Simulation summary

Sr2TiMoTe6 in P-3m1 by GGA-PBEsol → volume 28.9 Å³ per atom
SrAl2TiO6 in R32, at 12 GPa by GGA-PBEsol → volume 9.4 Å³ per atom
CaBi2SnO6 in R-3, -1.5% biaxial strain in the (0001) plane by MACE-MPA-0+D3(BJ) (machine-learned potential) → volume 14.8 Å³ per atom
TiSSe in P6_3mc by PBE+D3(BJ) → volume 19.7 Å³ per atom
MgZnO2 in P3m1 by LDA → volume 11.6 Å³ per atom
Ga2AlNAs2 in Imm2 by GGA-PBE → volume 18.8 Å³ per atom
YSc2InN4 in Pmm2, +1.6% biaxial strain in the (001) plane by GGA-PBE → volume 13.0 Å³ per atom
AsGa2AlN4 in P-4m2, at 6 GPa by LDA → volume 11.4 Å³ per atom
ZrTiN2 in P3m1, -0.5% biaxial strain in the (0001) plane by PET-OMAD-S (machine-learned potential) → volume 10.5 Å³ per atom
lanthanum ferrite in Pm-3m, at 3 GPa by WC → volume 11.0 Å³ per atom; vs observed: LaFeO3 (Pnma) at ambient pressure: volume = 12.10 Å³/atom (50 K, diffraction)
Na6ZnSn2 in C2/m, -2.4% biaxial strain in the (010) plane by PET-OMat-S (machine-learned potential) → volume 27.9 Å³ per atom; vs observed: unstrained Na6ZnSn2 (C2/m): volume = 28.26 Å³/atom (293 K, diffraction)
ScIn2GaO6 in R3, +1% uniaxial strain along [1-100] by GGA-PBEsol → volume 11.6 Å³ per atom